Simulation summary

MnGa4 (Im-3m), neutral Ga-on-Mn antisite, 30-atom cell, Mn-rich
functional: PBE
remark: doubtful: it includes the strain energy of another functional's geometry
defect formation energy: 4.18 eV

ordered Zr0.5Ti0.5O2 (Pmn21)
functional: PBEsol
calculated smallest direct gap: 3.402 eV
observed: Zr0.5Ti0.5O2 (alloy, Pbcn): band gap = 3.65 eV (diffuse reflectance at room temperature)

cobalt monoaluminide (R-3m), neutral Al monovacancy (V_{Al}), in the cobalt-rich limit, using a cell of 32 atoms
functional: SevenNet-l3i5 (machine-learned potential)
defect formation energy: 1.70 eV

L10 iron palladium (110) surface (P4/mmm), 5.7 Å thick film
functional: AM05
remark: doubtful: it includes the strain energy of another functional's geometry
surface energy: 2.20 J/m2